Computed values

With TASK, we obtain for ZnCdMg₂O₄ (I4̄2m, tetragonal) a computed band gap of 2.9 eV.
With HISS, we obtain for NiC₂N₂SeS (Cm, monoclinic) a computed band gap of 3.0 eV.
With vdW-DF-C09, we obtain for Zr₂HfSe₆ (P3̄1m, trigonal) a computed band gap of 0.2 eV.
With LDA, we obtain for AuNb₂ (I4/mcm, tetragonal) a computed band gap of 0.0 eV.
Calculations on Ta₆Te₃S (Amm2, orthorhombic) (-3% strain applied along the [010] axis) with r²SCAN+D3(BJ) yield a computed band gap of 0.0 eV.
Calculations on In3BP2As2 (Amm2) with HSE06 yield a computed band gap of 0.2 eV.
Calculations on Cu₂CdBaP₂ (P3̄m1, trigonal) with LDA yield a computed band gap of 0.0 eV.
With PBEsol, we obtain for IrB₂ (P6₃/mmc, hexagonal) a computed band gap of 0.0 eV.
With SCAN0, we obtain for Cs2MoOI5 (I4mm) (remark: not the ground state) a computed band gap of 2.7 eV.
Calculations on Al₂MgO₄ (R3m, rhombohedral) with HSE06 yield a computed band gap of 6.5 eV.
With rVV10, we obtain for Sn₂Au (R3̄m, rhombohedral) (sheared by +2.25% between the [112̄0] and [0001] axes) a computed band gap of 0.0 eV. In experiments on unstrained Sn2Au (Pbca), the band gap is 0 eV (a metal, no gap).
With GW (G0W0@r²SCAN), we obtain for BiRbSTe (R3m, rhombohedral) a computed band gap of 2.2 eV.
With LDA, we obtain for AlCo₃W₂ (Cmmm, orthorhombic) (-3.6% (001) biaxial strain) a computed band gap of 0.0 eV.
Calculations on Sc2RhAu (P4/mmm) with HSE06 yield a computed band gap of 0.0 eV.
With r²SCAN, we obtain for PbGe₈Si₃ (P3m1, trigonal) (sheared by +0.75% between the [11̄00] and [112̄0] axes) a computed band gap of 0.0 eV.
Calculations on AuSrBaSb (F4̄3m, cubic) with WC yield a computed band gap of 0.6 eV.
Calculations on PtAl (P4/mmm, tetragonal) with HSE06 yield a computed band gap of 0.0 eV. In experiments on PtAl (P213), the band gap is 0 eV (a metal, no gap).
Calculations on RhAsSe (P2₁3, cubic) with GW (G0W0@r²SCAN) yield a computed band gap of 1.7 eV.
With PBEsol, we obtain for Al₄InN₅ (Imm2, orthorhombic) (-2% (001) biaxial strain) a computed band gap of 2.1 eV. Experiment gives Al0.8In0.2N (alloy, P63mc) a band gap of 4.44 eV (film, in the basal plane, 300 K, spectroscopic ellipsometry).
Calculations on Au₃Si (I4/mcm, tetragonal) with HSE06 yield a computed band gap of 0.0 eV.
Calculations on W₂Mo₂Se₇S (Cm, monoclinic) ([001] axis strained by -1.5%, remaining dimensions unchanged) with r²SCAN+rVV10+SOC yield a computed band gap of 0.9 eV.
With HISS, we obtain for Ta2Se (P4/nmm) (+3% biaxial strain in the (001) plane, other dimensions held) a computed band gap of 0.0 eV. When unstrained Ta2Se (P4/nmm) is measured, the band gap is 0 eV (a metal, no gap).
Calculations on Pd₂Rb₄AsP₃ (Pm, monoclinic) with DSH yield a computed band gap of 2.0 eV.
With HISS, we obtain for BiSc₃SeTe₅ (Cm, monoclinic) a computed band gap of 1.5 eV.